Computed values

When OsTlBr6 (space group R-3m) is calculated with r²SCAN, the largest local spin magnetic moment μ_spin is 1.782 μB. When Co2FeGa2Ir2Zn (space group No. 99) is calculated with HSE, the ΔH_f is -0.4 eV per atom. When intermetallic Ni2CuGa (space group No. 123) (keeping the Ni2CuSn lattice) is calculated with GGA-PBEsol, the magnetic moment per atom is 0.0 μB per atom. When AuCs5O2Se (space group No. 123) is calculated with DFT-LDA (remark: without LO-TO splitting), the highest optical phonon frequency at Γ is 606 cm⁻¹. When C4HN5 (space group No. 14) (+1.6% equibiaxial strain in (010)) is calculated with r2SCAN+rVV10, the volume per atom is 12 Å^3/atom. In the lab, unstrained C4HN5 (P21/c) shows a volume of 12.52 Å³/atom (110 K, diffraction). When ClSeY (space group No. 59) is calculated with DD-r2SCANH, the calculated E_g^dir is 3.948 eV. We ran Stillinger-Weber (force field) on Hg2Zn3S2Te3 (space group R3m) and found that its Hill-averaged shear modulus G_H is 22.93 GPa, its E_Hill is 61.63 GPa, its C11 is 101.0 GPa, its C12 is 53.16 GPa, its C13 is 46.20 GPa and its C33 is 99.53 GPa. We ran r2SCAN+rVV10 on Sn3SiC6 (space group R3m) and found that its crystallographic density D_x is 5.695 g cm⁻³, its mean nearest-neighbour distance is 1.851 Å, its lattice parameter a is 3.060 Å, its unit-cell parameter c is 49.21 Å and its mean first-shell distance ⟨R⟩ for the Sn site is 2.583 Å. When the barium lutetium lithium telluride BaLuLiTe3 (space group No. 11) is calculated with r²SCAN, the calculated E_g^dir is 1.292 eV. When Au2CdGeS4 (space group Pmn21) (+1.6% biaxial strain in the (100) plane, other dimensions held) is calculated with r²SCAN (remark: doubtful), the harmonic mean of the directional hole effective masses is 0.766 m_0. When K2ScH5 (space group P4/mmm) (on the lattice of K2AlH5) is calculated with r²SCAN, the Hill-averaged shear modulus G_H is 15.64 GPa, the E_Hill is 40.84 GPa, the C11 is 55.39 GPa, the C12 is 10.89 GPa and the C13 is 22.26 GPa. We ran r²SCAN on the lanthanum gallium nickel oxide La2GaNiO6 (space group No. 148) and found that its volume per atom is 12 Å^3/atom. We ran HSE on Cs2SiS3 (space group C2/m) (+3% uniaxial strain along [100]) and found that its calculated band gap is 4.0 eV. We ran EAM (force field) on Cu2Al3 (space group P-3m1) (-1.6% biaxial strain in the (10-10) plane) and found that its volume per atom is 16 Å^3/atom. We ran HSE on Bi2S2Sb (space group No. 12) and found that its calculated band gap is 0.7 eV. We ran r²SCAN on the manganese rhodium antimonide MnRh2Sb (space group No. 139) (remark: without LO-TO splitting) and found that its highest optical phonon frequency at Γ is 213 cm⁻¹. We ran PET-OMat-S (machine-learned potential) on Cd3Se2Sn2Te3 (space group No. 12) and found that its ΔH_f is -0.4 eV per atom. We ran SCAN on V4C2InSn (space group P-6m2) (remark: doubtful: the average over energy may be far from the value at the Fermi level itself, and can even change the other way) and found that its near-Fermi-level density of states (DOS, window half-width ≈ 0.2 eV) is 0.728 states/eV per atom. We ran GGA-PBEsol on the aluminum gallium oxide AlGa3O6 (space group No. 146) (+2% equibiaxial strain in (0001)) and found that its harmonic mean of the directional hole effective masses is 1.605 m_0, its strain-induced change in total energy is 10.64 meV/atom and its mean biaxial stress (tension positive) is 9.148 GPa. When Mn8Sn (space group I4/mmm) (-1% uniaxial strain along [001]) is calculated with GGA-PBEsol, the near-Fermi-level density of states (DOS, window half-width ≈ 0.2 eV) is 1.137 states/eV per atom, the strain-induced change in total energy is 0.726 meV/atom and the uniaxial stress (tension positive) is -2.035 GPa. When the hafnium zirconium titanium telluride HfZrTiTe6 (space group No. 8) ([010] axis strained by +2%, remaining dimensions unchanged) is calculated with HSE06+D3(BJ), the calculated band gap is 0.0 eV. We ran MACE-MPA-0 (machine-learned potential) on TaNbPtCo3 (space group R3m) and found that its ΔH_f is -0.3 eV per atom. When RbKSnCl6 (space group I-4) is calculated with HSE (remark: doubtful), the harmonic mean of the directional hole effective masses is 2.052 m_0. We ran rVV10 on the hafnium telluride Hf3Te2 (space group No. 139) (-1.2% equibiaxial strain in (001)) and found that its calculated band gap is 0.0 eV.